beta-K2SO4-type Cs2SeO4 (Pnma): calculated and measured properties

Density. Experiment gives 4.4528 g/cm³ (293 K) and 4.45 g/cm³. Calculations give 4.44 g/cm³ with DFT-r2SCAN and 4.6 g/cm³ with r2SCAN+rVV10.

Formation energy. In the lab it is -272.34 kcal/mol, or -1.6871 eV/atom (formation enthalpy, 298 K), -1138.7 kJ/mol, or -1.686 eV/atom (formation enthalpy, single crystal, 298.15 K, solution calorimetry) and -1136 kJ/mol, or -1.682 eV/atom (formation enthalpy, orthorhombic). Calculations give -1.561 eV/atom with DFT-r2SCAN and -1.62 eV/atom with r2SCAN+rVV10.

Volume. Experiment gives 21.71 Å³/atom (diffraction) and 21.58 Å³/atom (diffraction). Calculations give 21.06 Å³/atom with r2SCAN+rVV10 and 21.84 Å³/atom with DFT-r2SCAN.